Simulation summary

crystal & symmetry & method & remark & E_f [eV per atom] & expt. \\
\hline
InAl2Sb3 & Cc, No. 9 & LDA & doubtful: it includes the strain energy of another functional's geometry & -0.12 & - \\
KZrF5 & Immm, No. 71 & LDA & doubtful: it includes the strain energy of another functional's geometry & -3.66 & - \\
Cu4CoSnSiS7 & P1, No. 1 & PBEsol & not the ground state & -0.41 & - \\
Mg2Ta2O7 & P-1, No. 2 & r2SCAN & - & -3.12 & - \\
Sc6RuP2 & P-62m, No. 189 & LDA & doubtful: it includes the strain energy of another functional's geometry & -0.90 & - \\
ordered CdSnP0.5Sb1.5 & C2, No. 5 & r2SCAN & - & -0.09 & - \\
Li3AgLu4Te8 & P-3m1, No. 164 & LDA & doubtful: it includes the strain energy of another functional's geometry & -1.12 & - \\
TaB2 & I4_1/amd, No. 141 & AM05 & doubtful: it includes the strain energy of another functional's geometry & -0.79 & TaB2 (hexagonal, P6/mmm): formation enthalpy = -209.2 kJ/mol (298 K) \\
ZnCdHg4Se2Te4 & C2, No. 5 & PET-OMAD-S (machine-learned potential) & doubtful: it relaxed to a cell whose proportions differ from the given one's by over 8% & -0.19 & - \\
Al2S3 & Cmc21 & optB88-vdW & - & -1.31 & Al2S3 (P61): formation enthalpy = -172.9 kcal/mol, or -1.5 eV/atom (298 K, combustion microbomb calorimetry) \\
La3PdPtGe4 & Cm, No. 8 & PET-MAD-S 1.6 (machine-learned potential) & - & -1.06 & - \\
Ga4SnSb2Te & Fmm2, No. 42 & PBEsol & - & -0.10 & - \\
VWSn & I4/mmm & PBEsol & - & -0.04 & - \\
MgZn2O3 & Cc & BEEF-vdW & doubtful: it includes the strain energy of another functional's geometry & -1.90 & - \\
TiCuGeSi & P4/nmm, No. 129 & BEEF-vdW & doubtful: it includes the strain energy of another functional's geometry & -0.34 & - \\
Ba2SrRuSb2O6 & P-3m1 & HSE06 & doubtful: it includes the strain energy of another functional's geometry & -1.75 & - \\
CsPO2H2 & Pnma, No. 62 & r2SCAN & - & -1.44 & - \\
W3Se4STe & Cm & MS0 & doubtful: it includes the strain energy of another functional's geometry & -0.45 & - \\
Ti3Pd4In2 & P-3m1, No. 164 & MS-B86bl & doubtful: it includes the strain energy of another functional's geometry & -0.59 & - \\
ordered SrPdSi0.5Ge2.5 & Amm2, No. 38 & PBEsol & - & -0.61 & - \\
PdNi4 & I4/mmm, No. 139 & HSE06 & doubtful: it includes the strain energy of another functional's geometry & -0.07 & - \\
gamma-WO3 & - & HSE06 & doubtful: it includes the strain energy of another functional's geometry & -2.12 & formation enthalpy = -842.9 kJ/mol \\
Ti3Cu4Ge2 & P-62m, No. 189 & PBEsol & - & -0.41 & - \\
TiRh5 & Cmmm & HSE06 & doubtful: it includes the strain energy of another functional's geometry & -0.52 & - \\